Simulation summary

* tetragonal InSc₂YN₄ (I4̄m2, no. 119), (100) surface plane, 11.5 Å thick: GGA-PBEsol surface energy 1.06 J/m2
* monoclinic Al₄GeO₈ (C2/m, no. 12), (001) surface plane, 15.1 Å thick: GGA-PBEsol surface energy 1.66 J/m2
* rhombohedral ordered AlP₀.₅As₀.₅ (R3m, no. 160), neutral H in an interstitial position (Hᵢ), simulation box of 28 atoms: GGA-PBE (remark: doubtful: the moment doesn't fit the electron count, so bands are partly filled on this k-mesh) total magnetic moment per cell 0.720 Bohr magnetons, max. atomic spin moment ms 0.227 Bohr magnetons
* monoclinic SnTaS₃Se (Pm, no. 6), nanosheet, thickness 1 layer: PET-MAD-S 1.6 (machine-learned potential) (remark: doubtful: it includes the strain energy of another functional's geometry) formation energy per atom -0.77 eV per atom
* SnSb₂Te₄, neutral Sb-on-Sn antisite (Sb_{Sn}) in a sheet, simulation box of 28 atoms: GGA-PBE (remark: doubtful: the moment doesn't fit the electron count, so bands are partly filled on this k-mesh) total magnetic moment per cell 0.647 Bohr magnetons, max. atomic spin moment ms 0.056 Bohr magnetons
* BiSrS₂F, nanosheet: GGA-PBEsol cell length a 3.993 Å, out-of-plane distance between the outermost atoms 10.87 Å
* trigonal Ga₂AlIn₃P₃As₃ (P31m, no. 157): GFN1-xTB (tight binding) longitudinal acoustic velocity (polycrystalline average) 4.548 km s⁻¹, S-wave velocity of the polycrystalline material 2.319 km s⁻¹, Debye temperature ΘD from the average sound velocity 267.9 K
* trigonal ordered Ga₀.₅Al₀.₅P (P3m1, no. 156), (112̄0) surface plane, 3.8 Å thick: PET-MAD-S 1.6+D3(BJ) (machine-learned potential) surface energy 0.87 J/m2
* InVSe4 (Pmn21), sheet, 2 layers: DFT-LDA (remark: doubtful) vacuum work function 5.65 eV
* tetragonal InKTe₂ (I4/mcm, no. 140): GGA-PBE cell length a 8.796 Å, c-axis lattice parameter 7.426 Å, ρ 4.730 g/cm^3, mean NN distance 3.067 Å, shortest interatomic distance 2.852 Å [measured: a = 8.52, c = 7.39 Å (diffraction)]
* hexagonal ordered Hf₀.₇₅Zr₀.₂₅ (P6̄m2, no. 187), (112̄0) surface plane, 4.8 Å thick: GGA-PBE DOS near EF (about ±0.2 eV) 1.240 states/eV per atom
* tetragonal ScLiO₂ (I4₁/amd, no. 141), neutral vacancy on the O sublattice (V_{O}), simulation box of 32 atoms: HSE03 theoretical maximum bandgap in the neighbourhood of the Fermi energy 3.310 eV, theoretical E_LUMO − E_HOMO 1.643 eV
* rhombohedral AlScO₃ (R3m, no. 160), (112̄0) surface plane, 6.4 Å thick: GGA-PBEsol surface energy 1.43 J/m2
* Hf2ZrS2Se4, Nb substituting for Hf (next to 1 S and 5 Se) in a sheet, 1 in 6: PW91 (remark: doubtful) total magnetic moment per cell 1 Bohr magnetons, max. atomic spin moment ms 0.429 Bohr magnetons
* cubic Ge₃N₄ (I4̄3d, no. 220), Se substitutional on N (Se_{N}), 1/16 substitution: GGA-PBE cell length a 7.046 Å, average bond length at the dopant site (3 nearest neighbors) 2.361 Å, change in average atomic volume 6.581 %
* orthorhombic Ga₂Al₂PAs₃ (Amm2, no. 38): GGA-PBEsol ΔH_mix relative to Ga₄PAs₃ (Amm2) and Al₄PAs₃ (Amm2) 4.268 meV/atom